Formula, Symmetry, System, Method, Remark, Result, experiment
hexagonal TaMoSe4, "P-6m2, No. 187", "arsenic atom occupying a selenium lattice site (As_Se) (next to 3 Ta), sublattice concentration 1/16", PBE+D3(BJ), -, average DOS within approximately ±0.4 eV of the Fermi level 0.394 states/eV per atom, -
C15 HfZn2, Fd-3m, "neutral Hf vacancy, 24-atom cell, Zn-rich", r2SCAN, -, ΔEf 0.77 eV, -
Na2CdCl4, Pbam, "neutral Cl interstitial, 28-atom cell", PBEsol, -, total magnetization of the cell 1 Bohr magnetons; maximum local spin moment 0.360 Bohr magnetons, -
cubic NiZrF6, "Fm-3m, No. 225", "aluminum atom occupying a nickel lattice site (Al_Ni), sublattice concentration 1/4", PBE, -, length of lattice vector a 7.960 Å; average nearest-neighbor distance at the 6-coordinate dopant site 1.849 Å; atomic volume change ΔΩ/Ω0 -4.285 %, -
(100)-oriented eta2-AlCu surface, "C2/m, No. 12", t_film = 15.9 Å, PBEsol, -, average DOS within approximately ±0.2 eV of the Fermi level 0.293 states/eV per atom, -
hexagonal InTe, "P6_3/mmc, No. 194", "two-dimensional (2D) nanosheet, number of layers: 2", HSE06, -, theoretical smallest valence-to-conduction band gap at the same k-point 1.668 eV, "InTe (P63/mmc): band gap 2.1 eV (film, 1 layer, scanning tunnelling spectroscopy)"
(110)-oriented orthorhombic ScGe surface, "Cmcm, No. 63", t_film = 11.1 Å, PBEsol, -, vacuum work function 2.57 eV, -
(11-20)-oriented rhombohedral CuGaTe2 surface, "R-3m, No. 166", t_film = 4.0 Å, PBE, -, surface energy σ 0.06 J m⁻², -
(10-11)-oriented lonsdaleite Ge surface, -, 7.7 Å thick hydrogen-passivated film, r2SCAN, -, theoretical smallest valence-to-conduction band gap at the same k-point 1.227 eV, -
monoclinic ordered Ta0.5Nb0.5As0.25P0.75, "Cm, No. 8", -, r2SCAN, -, ΔEf -0.97 eV per atom, -
trigonal ordered NbMoS0.5Se3.5, "P3m1, No. 156", "tellurium atom occupying a selenium lattice site (Te_Se) (site 5 of 7), sublattice concentration 1/21", MACE-MPA-0 (machine-learned potential), doubtful: it includes the strain energy of another functional's geometry, ΔE_sub 0.52 eV, -
ordered Mo0.75W0.25Te2, -, two-dimensional (2D) nanosheet, PET-OMat-S (machine-learned potential), -, ΔEf -0.22 eV per atom, -
(100)-oriented monoclinic Co3NiCu2 surface, "C2/m, No. 12", t_film = 8.3 Å, SevenNet-0 (machine-learned potential), -, surface energy σ 1.58 J m⁻², -
(100)-oriented tetragonal CoNiSi4 surface, "P4/nmm, No. 129", t_film = 5.6 Å, PBEsol, -, vacuum work function 4.97 eV, -
trigonal Ba2SrSi6, "P-3m1, No. 164", -, PBEsol, -, ΔEf -0.42 eV per atom, -
tetragonal Pd2Si, "I4/mmm, No. 139", "neutral missing palladium atom (v_Pd), +1.5% biaxial (001) strain, 24-atom supercell, Si-rich conditions", rev-vdW-DF2, doubtful: it includes the strain energy of another functional's geometry, ΔEf 0.92 eV, -
monoclinic ordered Cd0.5Zn0.5Se0.5Te0.5, "Cm, No. 8", "neutral missing zinc atom (v_Zn), biaxially strained by +2.25% in the (11-20) plane (ordered-cell indices), supercell of 32 atoms, chemical potentials of the pure elements", PBEsol+D3(BJ), -, ΔEf 2.10 eV, -
trigonal CsTlTiF6, "P3m1, No. 156", -, SevenNet-0 (machine-learned potential), -, ΔEf -3.01 eV per atom, -
trigonal HfTi2N3, "P-3m1, No. 164", "molybdenum atom occupying a titanium lattice site (Mo_Ti), 25% Mo substitution", r2SCAN, -, average DOS within approximately ±0.4 eV of the Fermi level 0.432 states/eV per atom, -
(010)-oriented orthorhombic NbTiGe2 surface, "Cmmm, No. 65", t_film = 7.2 Å, PBE, -, vacuum work function 3.94 eV, -
orthorhombic GaSbSTe2, "Imm2, No. 44", -, PBEsol, -, V/N 25.5 Å³ per atom, -
monoclinic Pb3As2O8, "C2, No. 5", -, PBEsol, -, mean Pb–neighbor distance (5 nearest neighbors) 2.537 Å, -
cubic BN, -, -, PBEsol, -, bulk elastic modulus 386 GPa, "bulk modulus 400 GPa (zinc blende, 300 K, adiabatic, derived from elastic constants)"
monoclinic ScCu2AlO4, "C2/m, No. 12", -, PBEsol, -, length of lattice vector a 11.41 Å; unit cell dimension b 3.024 Å; lattice parameter c 5.287 Å; ρ 4.846 g/cm3; average nearest-neighbor distance ⟨dNN⟩ 1.872 Å; β (conventional cell) 98.71 degrees, -
zinc-blende GaSb, F-43m, "(110) surface, 8.8 Å film", rev-vdW-DF2, -, ionization potential (IP) 4.64 eV, ionisation energy 4.91 eV ((110) face)
trigonal Ga4Al2N5P, "P3m1, No. 156", "neutral missing aluminum atom (v_Al) (next to 1 N), periodic cell with 36 atoms", r2SCAN, -, greatest distance moved by any host atom 0.656 Å, -
(001)-oriented monoclinic ordered Si0.5Ge0.5 surface, "C2/c, No. 15", 11.1 Å thick hydrogen-passivated film, PBEsol, -, electron affinity (EA) 3.74 eV, -
(001)-oriented monoclinic ordered Hf0.5Ti0.5Si2 surface, "P2/c, No. 13", t_film = 6.3 Å, PBEsol, -, surface energy σ 2.31 J m⁻², -
(10-11)-oriented hcp Zr surface, -, t_film = 19.7 Å, PBE, -, average nearest-neighbor distance ⟨dNN⟩ 3.122 Å; film thickness measured between the outermost atomic centers 17.39 Å; min. internuclear distance 3.070 Å, -
trigonal ordered PdTeSe0.5S0.5, "P3m1, No. 156", "iodine atom occupying a selenium lattice site (I_Se) (site 2 of 2), sublattice concentration 1/6", r²SCAN+rVV10, -, ΔE_sub 0.16 eV, -
(11-20)-oriented trigonal ordered Cd0.5Zn0.5Se surface, "P3m1, No. 156", t_film = 8.3 Å, LDA, -, electron affinity (EA) 4.12 eV, -
tetragonal Mg2AgAu, "P4/mmm, No. 123", -, WC, doubtful: it includes the strain energy of another functional's geometry, ΔH_mix relative to MgAu (Pm-3m) and MgAg (Pm-3m) -5.930 meV per atom, -